[r2SCAN] NaNbSe₂ in P6̄m2: volume = 20.6 Å³ per atom; vs measured: NaNbSe2 (P63/mmc): volume 20.10 Å³/atom (diffraction)
[r2SCAN+rVV10] Cs₂SnO₂Se in Cmcm: magnetic moment per atom = 0.00 μB per atom
[r2SCAN] Hf₂Ga in I4/mcm: formation energy from the elements = -0.47 eV per atom
[HSE06] NdYO3 in Cmc21 (remark: 4f levels left out): calculated minimum vertical gap between the valence and conduction bands = 4.46 eV
[r2SCAN] La₄Mn₃O₁₂ in P1̄: maximum magnetic moment on an individual atom = 2.47 μ_B, saturation magnetisation μ_0M_s = 0.00 T, energy advantage of parallel spin alignment over the best alternative arrangement = -17 meV per magnetic atom
[r2SCANh] VO in Pmmn: volume = 9.8 Å³ per atom; vs measured: VO (Fm-3m): volume 8.57 Å³/atom (diffraction)
[r2SCAN] Fe9Co16Si7 in Fm-3m: magnetic moment per atom = 1.61 μB per atom
[r2SCAN+rVV10] KScS₂ in P6₃/mmc: volume = 22.7 Å³ per atom; vs measured: KScS2 (R-3m): volume 22.76 Å³/atom (292 K, diffraction)
[the Bethe-Salpeter equation (on r2SCAN's bands, from HSE06's gap)] K₂CSe₃ in C2/c, gap: HSE06: first bright exciton energy (based on the HSE06 gap) = 1.54 eV
[PBE] T1-Mo₅Si₃: volume = 14.4 Å³ per atom; vs measured: volume 14.17 Å³/atom (diffraction)
[GW (G₀W₀@r2SCAN)] NaBeAs in P4/nmm, start: r²SCAN: calculated band gap = 2.49 eV
[r2SCAN+rVV10] CsCoFeF₇ in P4/n: formation energy from the elements = -2.59 eV per atom
[r2SCAN] TaWRe in P4mm: D_calc = 18.94 g/cc, decomposition energy (negative if stable) = 58 meV per atom, E_coh = 8.10 eV per atom, N(E_F) = 0.41 per eV per atom
[r2SCAN] ThPaC2 in I41/amd: volume = 17.9 Å³ per atom
[r2SCAN] GdTa2BeB5 in P63/mmc (remark: the magnetic order is undecided): maximum magnetic moment on an individual atom = 7.00 μ_B, saturation magnetisation μ_0M_s = 0.00 T, absolute DOS spin polarization at E_F = 0.0 %, energy advantage of parallel spin alignment over the best alternative arrangement = -1 meV per magnetic atom
[r2SCAN+rVV10] Mg3SnI4 in P21/m: first-stage gravimetric iodine release capacity = 36.3 %
[r2SCAN] Cs₂CaYBr₆ in R3m: minimum vertical gap E_g,dir of the model's initial r²SCAN bands = 0.86 eV
[HSE06] Si₄BC₄S in P3m1: calculated minimum vertical gap between the valence and conduction bands = 3.58 eV
[r2SCAN+U] TlFe₂F₇ in Pmc2₁: calculated minimum vertical gap between the valence and conduction bands = 3.10 eV
[PBE] La6Ge3I5 in C2/m: volume = 37.5 Å³ per atom; vs measured: volume 35.78 Å³/atom (diffraction)
[PBEsol] LiMnO₂ in P2₁/c: magnetic moment per atom = 0.00 μB per atom
[r2SCAN+U+rVV10] MnBrCl in Pmn21: volume = 24.2 Å³ per atom
[r2SCAN+D4] HTeOF5 in P21: formation energy from the elements = -1.90 eV per atom
[r2SCAN] LiOH·H₂O in Pm: volume = 7.5 Å³ per atom; vs measured: LiH3O2 (C2/m): volume 7.59 Å³/atom (diffraction)